DFT results

BaAl2ZrO6 (P2_1/m, monoclinic), external pressure of 3 GPa / HSE06@PBE / calculated energy band gap 4.1 eV
B2NP (R3m, rhombohedral) / DFT (PBE) / calculated energy band gap 0.3 eV
Ga2AlN3 (P3m1, trigonal), biaxially strained by +3% in the (0001) plane / DFT (PBE) / calculated energy band gap 1.7 eV [measured: Ga2AlN3 (alloy, P63mc): band gap = 4.09 eV (film, photoluminescence peak)]
Mn2AlP3 (P-6m2, hexagonal), external pressure of 9 GPa / DFT (LDA) / calculated energy band gap 0.0 eV
Tl4Ga4S3Se5 (P3m1), -1% biaxial strain in the (0001) plane / PBE0 / calculated energy band gap 1.4 eV
SnC (P3m1) / HSE06@PBE / calculated energy band gap 1.4 eV
MgAl (R-3m, rhombohedral), +1.5% [1-100] uniaxial strain, lateral dimensions fixed / DFT (PBE) / calculated energy band gap 0.0 eV [measured: unstrained MgAl (phase not stated): band gap = 0 eV (metallic, no gap)]
ordered W0.5Mo0.5O3, two-dimensional crystal / PW91 / calculated energy band gap 1.1 eV